Computed values

* stishovite (SiO2): DFT-LDA (remark: doubtful: it includes the strain energy of another functional's geometry) E_f -3.31 eV per atom; vs expt.: formation enthalpy = -874.4 kJ/mol (stishovite, 298 K)
* YScO3 in Pnma: GGA-PBE E − E(P2/m) -88.50 meV per atom
* In6NP2As3 in P3m1: GGA-PBEsol average volume per atom 25.0 Å^3/atom
* Ca3 O1 Si1 in #74: r²SCAN calculated energy band gap 0.30 eV; vs expt.: band gap = 0.87 eV (powder, diffuse reflectance)
* rocksalt CsF: HSE06@PBE calculated minimum direct energy gap 7.687 eV
* ordered Sc0.5Ga0.5N in #227: GGA-PBEsol average volume per atom 10.3 Å^3/atom
* ordered Hf0.75Zr0.25O2 in #15: RPBE (remark: doubtful: it includes the strain energy of another functional's geometry) E_f -3.28 eV per atom
* Si2 Sn1 in #139: r²SCAN E_f 0.57 eV per atom